γ-copper(I) bromide (F-43m) | B3LYP | lattice constant a: 5.844 angstrom [measured: a = 5.69 Å (γ, cubic)]
FLiBe (R-3) | r2SCAN meta-GGA | lattice constant a: 13.257 angstrom | unit-cell parameter c: 8.856 angstrom [measured: a = 13.29, c = 8.91 Å (diffraction)]